Computed values

formula  space group  case  method  result  observed
Ti5Si4  P4_12_12, No. 92  (302) slab  r2SCAN  surface energy per unit area 2.14 J m-2  -
Be2MgTe3  Cc, No. 9  -  r2SCAN  rigidity modulus 27 GPa; Young's modulus (Y) 69 GPa  -
perovskite lanthanum lutetium oxide  -  -  TASK  calculated min. direct gap minus Eg (TASK mGGA) 0.00 eV  -
Tl4AuRb  Pmma, No. 51  -  r2SCAN  density 9.68 g/cm3; ΔE vs. competing phases -4 meV atom⁻¹; energy of cohesion 2.22 eV atom⁻¹; DOS at EF 0.36 per eV per atom  -
CoNb4Si  P4/mcc, No. 124  -  PBEsol  net magnetization 0.00 μB per atom  -
Mg2BiN  R-3m  -  r²SCAN+rVV10  bulk modulus K 78 GPa  -
CuYTe2  P2/m, No. 10  -  r2SCAN  density 6.04 g/cm3; ΔE vs. competing phases 25 meV atom⁻¹; energy of cohesion 4.20 eV atom⁻¹  -
SnCd2Se4  Imma, No. 74  -  r²SCAN+rVV10  density 5.92 g/cm3; ΔE vs. competing phases 51 meV atom⁻¹; energy of cohesion 2.97 eV atom⁻¹; DOS at EF 0.02 per eV per atom  -
SrBa2TeO6  R-3, No. 148  -  HSE06  calculated band-gap energy 5.28 eV  -
antiperovskite Ca3GeN  -  -  r2SCAN  E_f -0.87 eV atom⁻¹  -
BiSbTeSe2  R3m, No. 160  -  r²SCAN+rVV10  E_f -0.32 eV atom⁻¹  -
Sn6NiTm2  Cmmm, No. 65  (151) slab, spin-restricted  r²SCAN+rVV10  work function Φ 4.28 eV  -
Ti2In2O7  C2/m, No. 12  (20-1) slab  r2SCAN  surface energy per unit area 1.11 J m-2  -
calcite-type iron(III) borate  R-3c, No. 167  element: Li  r²SCAN+U  calculated electronic band gap with the voids filled by Li atoms 3.06 eV  -
NaCr2S4  P2/m  (001) surface  r2SCAN  work function Φ 2.94 eV  -
Ti4TaC4  I4/m  -  r2SCAN  atomic volume 11.4 Å³ per atom  -
Sc6Sb5Se  C2/m, No. 12  -  r2SCAN  net magnetization 0.00 μB per atom  -
Mn2PrSi2  I4/mmm, No. 139  (104) slab  r2SCAN  surface energy per unit area 1.36 J m-2  -
In2AgAsSe2  Cm, No. 8  -  r²SCAN+rVV10  rigidity modulus 17 GPa; Young's modulus (Y) 46 GPa  -
GaCuSiSe4  I-4, No. 82  -  r²SCAN+rVV10  density 4.97 g/cm3; ΔE vs. competing phases 0 meV atom⁻¹; energy of cohesion 3.79 eV atom⁻¹  GaCuSiSe4 (tetragonal): density = 4.71 g/cm³ (calculated from X-ray cell)
stannite Cu2ZnGeS4  I-42m  -  HSE06  calculated direct band gap 1.64 eV  band gap = 2.25 eV (stannite, 300 K, direct)
ZrSc2N3  Immm, No. 71  -  r2SCAN  rigidity modulus 176 GPa; Young's modulus (Y) 421 GPa  -
ilmenite-type NiMnO3  R-3  -  r²SCAN+U  calculated direct band gap 2.43 eV  NiMnO3 (rhombohedral, R-3): band gap = 2.2 eV (nanostructure, UV-visible absorption)
Na2P2S6  P2_1/m, No. 11  -  r2SCAN  net magnetization 0.00 μB per atom  -